Computed values

In the lab, BaNiF4 (Cmc21) shows an ordered moment of 1.96 μB (orthorhombic, for Ni, 4.2 K). PBE+U predicts that BaNiF4 (space group Cmc21) has a Ni spin moment of 1.74 μ_B.
In experiments on Sb2Te3 (R-3m), the longitudinal speed of sound is 2900 m/s (bulk reference value), the transverse speed of sound is 1.75 km/s (polycrystal, 300 K, resonant ultrasound) and the Debye temperature is 160 K (approximate value). vdW-DF2 predicts that rhombohedral antimony tritelluride (space group R-3m) has a longitudinal velocity of sound of 2.63 km s⁻¹, a S-wave velocity V_S of 1.52 km s⁻¹ and a Debye temperature (Θ_D) of 143 K.
Experiment gives Sn (Fd-3m) a volume of 34.19 Å³/atom (diffraction). r2SCAN+D4 gives α-Sn (space group Fd-3m) a mean atomic volume of 35.0 Å^3/atom.
Experiment gives La2Ti2O7 (P21) a volume of 12.65 Å³/atom (diffraction). r2SCANh gives monoclinic La2Ti2O7 (lanthanum dititanate) (space group P2_1) a mean atomic volume of 12.7 Å^3/atom.
Experimentally, C (Fd-3m) has a = 3.567 Å (diamond, 298 K, recovered after high-pressure laser heating, powder XRD). r2SCAN-L predicts that diamond (carbon) has a cell length a of 3.564 Å.
HSE06 gives monoclinic B4C (tetraboron carbide) (space group Cm) a cell length a of 8.732 Å, a b-axis length of 5.579 Å, a lattice parameter c of 5.030 Å and a crystallographic angle β of 118.82 deg.
In the lab, PbBi2S4 (Pnma) shows a volume of 24.86 Å³/atom (diffraction). HSEsol predicts that galenobismutite (PbBi2S4) has a mean atomic volume of 24.4 Å^3/atom.
When OsSe2 (Pa-3) is measured, the volume is 17.52 Å³/atom (diffraction). BLYP gives cubic OsSe2 (osmium diselenide) (space group Pa-3) a mean atomic volume of 19.2 Å^3/atom.
As measured, MnSe2 (P-3m1) has a saturation moment per atom of 1.3 μB (monolayer, film, approximate, MBE-grown on GaSe-seeded GaAs). r2SCAN+D3 predicts that pyrite-type manganese diselenide (space group Pa-3) (remark: D3 may have made this false; in its own antiferromagnetic order) has a total magnetic moment per atom of 0.00 μB per atom.
BEEF-vdW predicts that Nb (space group Im-3m) has a total magnetic moment per atom of 0.00 μB per atom.
Experiment gives PbF2 (Fm-3m) a zone-centre TO phonon of 103 cm⁻¹ (fluorite, F1u mode, infrared). vdW-DF2 gives β-lead difluoride a TO phonon frequency at Γ of 109 cm-1.
r2SCAN+D3 predicts that orthorhombic Ca2CuO3 (dicalcium cuprate) (space group Immm) (remark: in its own antiferromagnetic order) has a total magnetic moment per atom of 0.00 μB per atom.